Simulation summary

Calculations on HgIn (R-3m) (-2.25% biaxial strain in the (0001) plane, other dimensions held) with rSCAN yield a D(E) averaged from about 0.2 eV below to about 0.2 eV above EF of 0.411 states/eV per atom and an avg. Fermi velocity vF of 12.74 10⁵ m/s.
With r²SCAN, we obtain for Ag6GaSb (Pmm2) (-0.75% uniaxial strain along [100]) a D(E) averaged from about 0.2 eV below to about 0.2 eV above EF of 0.276 states/eV per atom, a strain energy per atom of 0.269 meV atom⁻¹ and a σ_uniaxial (tensile > 0) of -0.534 GPa.
Calculations on Cd3Y2In3 intermetallic (#187) with r²SCAN yield a D(E) averaged from about 0.2 eV below to about 0.2 eV above EF of 0.505 states/eV per atom.
Calculations on TiNb2Mo5 intermetallic (#8) ((001) in-plane biaxial strain of -2.4%, no out-of-plane cell relaxation) with PBE yield a D(E) averaged from about 0.2 eV below to about 0.2 eV above EF of 0.635 states/eV per atom, a strain energy per atom of 32.53 meV atom⁻¹ and an average of the two in-plane principal stresses (tension taken as positive) of -13.43 GPa.
Calculations on HfCrFe2 (P4/mmm) (-2.4% uniaxial strain along [001]) with PBEsol yield a D(E) averaged from about 0.2 eV below to about 0.2 eV above EF of 1.166 states/eV per atom, an avg. Fermi velocity vF of 1.971 10⁵ m/s, a strain energy per atom of 5.603 meV atom⁻¹ and a σ_uniaxial (tensile > 0) of -5.528 GPa.
With MS2, we obtain for SbTe3 (#160) a D(E) averaged from about 0.2 eV below to about 0.2 eV above EF of 0.609 states/eV per atom and an avg. Fermi velocity vF of 7.898 10⁵ m/s.
Calculations on SnGe (Pmma) (at 6 GPa) with LDA (remark: doubtful) yield a D(E) averaged from about 0.2 eV below to about 0.2 eV above EF of 0.064 states/eV per atom.
Calculations on TiWO5 (Amm2) (+3% uniaxial strain along [001]) with PBEsol yield a D(E) averaged from about 0.2 eV below to about 0.2 eV above EF of 0.089 states/eV per atom.
Calculations on ordered Ta0.75Nb0.25C (#12) (+3% isotropic strain within the (001) plane) with LDA yield a D(E) averaged from about 0.2 eV below to about 0.2 eV above EF of 0.340 states/eV per atom, a strain energy per atom of 43.08 meV atom⁻¹ and an average of the two in-plane principal stresses (tension taken as positive) of 20.18 GPa.
With LDA, we obtain for ordered Sn0.75Si0.25 (#156) (uniaxial strain ε = -2.25% along [0001]) a D(E) averaged from about 0.2 eV below to about 0.2 eV above EF of 0.098 states/eV per atom.
Calculations on PtNi intermetallic (#166) (constrained to the PtCu lattice) with optB88-vdW yield a D(E) averaged from about 0.2 eV below to about 0.2 eV above EF of 1.575 states/eV per atom, an avg. Fermi velocity vF of 3.113 10⁵ m/s, a near-EF spin polarization of -69.24 % and a max. atomic spin moment ms of 0.792 μB. Experiment gives unstrained Ni0.5Pt0.5 (alloy, Fm-3m) an ordered moment of 0.28 μB (for Ni, magnetic diffuse neutron scattering).
With PBE, we obtain for a 2D sheet of CoMoS2Se2 (in-plane uniaxial ε = -1.5%, ⊥ shortest lattice translation) a D(E) averaged from about 0.2 eV below to about 0.2 eV above EF of 0.557 states/eV per atom, a near-EF spin polarization of 61.64 %, a max. atomic spin moment ms of 0.750 μB, a strain energy per atom of 1.426 meV atom⁻¹ and a 2D uniaxial stress σ (positive in tension) of -0.891 N/m.
Calculations on Mn3Al intermetallic (#139) (+2% isotropic strain within the (001) plane) with PBEsol yield a D(E) averaged from about 0.2 eV below to about 0.2 eV above EF of 0.933 states/eV per atom, an avg. Fermi velocity vF of 2.550 10⁵ m/s, a near-EF spin polarization of -53.61 %, a max. atomic spin moment ms of 2.538 μB, a strain energy per atom of 3.161 meV atom⁻¹ and an average of the two in-plane principal stresses (tension taken as positive) of 2.199 GPa.
With GFN1-xTB (tight binding), we obtain for niobium selenide (NbSe2) (#194) a D(E) averaged from about 0.2 eV below to about 0.2 eV above EF of 1.460 states/eV per atom.
With r²SCAN, we obtain for ordered CoNiGe0.5Si1.5 (#6) a D(E) averaged from about 0.2 eV below to about 0.2 eV above EF of 0.345 states/eV per atom.
With PBE, we obtain for zirconium titanium nickel silicide (ZrTi2NiSi4) (#6) (shear strain of +3% between the [100] and [010] directions) a D(E) averaged from about 0.2 eV below to about 0.2 eV above EF of 0.577 states/eV per atom, a strain energy per atom of 2.878 meV atom⁻¹ and a tangential stress of 2.060 GPa.